DFT results

- beta-brass (CuZn) (Pm-3m), -2% biaxial strain in the (111) plane: MACE-MPA-0 (machine-learned potential) volume 13 Å3/atom; vs experimental value: unstrained CuZn (Pm-3m): volume 12.77 Å³/atom (diffraction)
- LiMg₂P₂ (I4/mmm): r2SCAN+rVV10 softest optical mode frequency at q = 0 (negative if unstable) -145.3 cm^-1
- CdO (Fm-3m): DFT-PBEsol ν_VRH 0.349, longitudinal sound velocity vl (polycrystalline) 5.085 km/s, vt (polycrystal) 2.448 km/s, Debye temperature from elastic constants 348.2 K; vs experimental value: Debye temperature 415 K (cubic)
- TaRuRhAl (P4mm): SCAN (remark: doubtful: it includes the strain energy of another functional's geometry) E_form -0.8 eV atom⁻¹
- HfZrTiN₃ (I4mm): DFT-PBEsol stiffness matrix element C33 552.6 GPa, stiffness matrix element C44 129.2 GPa, ν_VRH 0.245, longitudinal sound velocity vl (polycrystalline) 7.395 km/s, vt (polycrystal) 4.299 km/s, Debye temperature from elastic constants 639.2 K
- CuAu-I Ga₀.₅Al₀.₅As, -1.2% [001] uniaxial strain: SevenNet-l3i5 (machine-learned potential) volume 24 Å3/atom
- rock salt PbS: HSE06@PBE calculated band-gap energy 0.7 eV; vs experimental value: band gap 0.41 eV (bulk)
- zinc blende InP, under 6 GPa pressure: DFT-PBEsol (remark: without LO-TO splitting) ω_max(Γ) 327 cm^-1; vs experimental value: InP (zinc blende (B3), F-43m) at ambient pressure: highest zone-centre phonon 306.9 cm⁻¹ (confocal micro-Raman)